Simulation summary

With GGA-PBEsol, we obtain for ordered Ba0.5Sr0.5 (P6_3/mmc) (remark: doubtful) a resistivity at 300 K of 63.4 μΩ cm. With GGA-PBEsol, we obtain for Cu3Al (Pmm2) a resistivity at 300 K of 4.5 μΩ cm. With r²SCAN, we obtain for Sc2SbTe (R-3m) (lattice parameters set to Sc2SbSe values) a resistivity at 300 K of 17.7 μΩ cm. Calculations on trigonal BaSi2 ((0001)-plane biaxial strain: +0.75%) with r²SCAN yield a resistivity at 300 K of 33.2 μΩ cm. Calculations on Mo5PtAl2 (P-4m2) with GGA-PBEsol yield a resistivity at 300 K of 80.7 μΩ cm. Calculations on ZrTaNb (I4mm) (lattice parameters set to TiTaNb values) with r²SCAN (remark: doubtful) yield a resistivity at 300 K of 49.9 μΩ cm. Calculations on Zr4SnPN2 (P-6m2) with r²SCAN yield a resistivity at 300 K of 24.5 μΩ cm. Calculations on ScPdAg (Cmcm) (lattice parameters set to ScPdZn values) with r²SCAN yield a resistivity at 300 K of 17.8 μΩ cm. Calculations on WRhPt (Imm2) with r²SCAN yield a resistivity at 300 K of 12.0 μΩ cm. Calculations on BaSrCuGa (R3m) with GGA-PBEsol yield a resistivity at 300 K of 76.6 μΩ cm. Calculations on Y4Al2O (I4/mmm) with GGA-PBEsol (remark: doubtful) yield a resistivity at 300 K of 91.1 μΩ cm. With GGA-PBEsol, we obtain for SrPd2Al (P63/mmc) a resistivity at 300 K of 10.5 μΩ cm. Calculations on ZrNiZnAl (P-3m1) (lattice parameters set to ZrNiAuAl values) with GGA-PBEsol yield a resistivity at 300 K of 79.8 μΩ cm. Calculations on CoB (P6_3/mmc) with GGA-PBEsol yield a resistivity at 300 K of 6.5 μΩ cm. Experiment gives CoB (Pnma) a resistivity of 76 μΩ cm (298 K). Calculations on RuPt (P-3m1) with GGA-PBEsol yield a resistivity at 300 K of 14.6 μΩ cm. With r²SCAN, we obtain for MoRu2 (P6_3/mmc) a resistivity at 300 K of 17.5 μΩ cm. With r²SCAN, we obtain for WAl (Fd-3m) a resistivity at 300 K of 23.2 μΩ cm. With r²SCAN, we obtain for MgYPdAg (R3m) (lattice parameters set to MgLaPdAg values) a resistivity at 300 K of 21.2 μΩ cm. With GGA-PBEsol, we obtain for YZnBC (P4/nmm) a resistivity at 300 K of 22.7 μΩ cm. With r²SCAN, we obtain for MgSc2In (P4/mmm) a resistivity at 300 K of 24.2 μΩ cm. Calculations on Hf2ZrWN4 (Pmm2) with r²SCAN yield a resistivity at 300 K of 47.8 μΩ cm. With GGA-PBEsol, we obtain for CaAgCu (P4/nmm) (lattice parameters set to CaMgCu values) a resistivity at 300 K of 9.5 μΩ cm. With GGA-PBEsol, we obtain for Sc2CuGa3 (P3m1) (on the lattice of Sc2AuGa3) a resistivity at 300 K of 23.4 μΩ cm. With GGA-PBEsol, we obtain for BaAl2Zn2 (I4/mmm) a resistivity at 300 K of 18.0 μΩ cm. With GGA-PBEsol, we obtain for OsO2 (P4_2/mnm) (strained +3.6% in shear between [110] and [001]) a resistivity at 300 K of 32.2 μΩ cm. In experiments on unstrained OsO2 (P42/mnm), the resistivity is 15 μΩ cm (295 K). With GGA-PBEsol, we obtain for SrAg2SnSi (I4mm) a resistivity at 300 K of 12.2 μΩ cm. With r²SCAN, we obtain for CaAuCuGe2 (I-4m2) a resistivity at 300 K of 17.0 μΩ cm. Calculations on ScPt6Al (P4/mmm) with GGA-PBEsol yield a resistivity at 300 K of 20.0 μΩ cm. Calculations on BaLaPt4 (F-43m) with GGA-PBEsol yield a resistivity at 300 K of 36.1 μΩ cm. With r²SCAN, we obtain for IrO2 (P4_2/mnm) a resistivity at 300 K of 8.5 μΩ cm. Experimentally, it has a resistivity of 35 μΩ cm (rutile, bulk). With r²SCAN, we obtain for Mg3AuN (Pm-3m) a resistivity at 300 K of 12.7 μΩ cm. Calculations on Sr2AuGe (Amm2) (lattice parameters set to Sr2IrGe values) with GGA-PBEsol yield a resistivity at 300 K of 46.7 μΩ cm.